First-principles data

1. PbO2 in Fm-3m, at 4.5 GPa: DFT-PBEsol V/N 12 Å3/atom [experiment: PbO2 (P42/mnm) at ambient pressure: volume 13.88 Å³/atom (diffraction)]
2. Ni5MoTaW in Cm, No. 8: PET-OMat-S (machine-learned potential) V/N 13 Å3/atom